DFT results

We ran PBE on Cr3Si-type Nb₃Pt (remark: doubtful) and found that its N(E) within ~0.4 eV of E_F is 1.040 states/eV per atom.
We ran r2SCAN on the (100) surface of NiPtGeSi [Pmn21] (3.6 Å film) and found that its N(E) within ~0.2 eV of E_F is 0.557 states/eV per atom.
We ran SevenNet-0 (machine-learned potential) on a Ga dopant on a Sn site (Ga_Sn) in dibarium stannate [Pbam] (sublattice concentration 1/4) and found that its energy of substitution is 0.18 eV.
When a sheet of CdCl2 [R-3m] (5 layers) is calculated with LDA (VWN), the theoretical energy gap is 3.22 eV. Experiment gives bulk CdCl2 (R-3m) a band gap of 6.4 eV (single crystal, near-normal-incidence reflectance).
We ran PET-MAD-S 1.6 (machine-learned potential) on a Sb dopant on a Te site (Sb_Te) in cesium hexaiodotellurate(IV) [Fm3̄m] (sublattice concentration 1/4) and found that its energy of substitution is -0.55 eV.
When BiSi2TaO8 [I-4m2] is calculated with HSE06@PBE, the theoretical energy gap is 3.12 eV.
When SnSiC2 [P-4m2] is calculated with AM05 (remark: doubtful: it includes the strain energy of another functional's geometry), the ΔE_mix vs. F4̄3m SiC and F4̄3m SnC is 100.1 meV/atom.
We ran r2SCAN on hcp lutecium and found that its theoretical energy gap is 0.00 eV. Experimentally, it has a band gap of 0 eV (a metal, no gap).
We ran PET-OMat-S (machine-learned potential) on a neutral missing Ta atom (v_Ta) in TiNb₂TaC₄ [P2/m] (32-atom supercell, referenced to the pure elements) and found that its E_form is 5.11 eV.
When Zr₂N₂ClBr [R3m] is calculated with PET-OMat-S+D3(BJ) (machine-learned potential), the enthalpy of formation is -1.98 eV per atom.
We ran PBEsol on Cd₃HgSeTe₃ [R3m] and found that its a-axis lattice constant is 4.535 Å, its c lattice constant is 44.36 Å, its crystal density is 6.301 g/cm³, its mean distance to the closest neighbouring atom is 2.754 Å and its separation of the closest pair of atoms is 2.662 Å.
We ran PBE on ZrTiSi4 [F222] and found that its a-axis lattice constant is 4.966 Å, its unit-cell edge length b is 8.491 Å, its c lattice constant is 8.808 Å, its crystal density is 4.497 g/cm³, its mean distance to the closest neighbouring atom is 2.608 Å and its separation of the closest pair of atoms is 2.589 Å.
We ran r2SCAN on the BC8 carbon (001) surface (H-capped slab of thickness 6.7 Å) and found that its slab thickness between the outermost non-H nuclei is 5.210 Å and its minimum interatomic distance excluding H atoms is 1.444 Å.
When HgGeSe₂ [Pmn2₁] is calculated with PW91 (remark: doubtful: the k-points may have missed a band edge, or a crossing of bands), the electron effective mass is 0.18 m₀.
We ran PBE on the SnGeO₄ (100) surface [P4̄2₁m] (film thickness 6.9 Å) and found that its theoretical energy gap is 1.84 eV.
We ran LDA on a sheet of PbSe [Cmcm] (1 layer) (remark: doubtful: it includes the strain energy of another functional's geometry) and found that its enthalpy of formation is -0.35 eV per atom.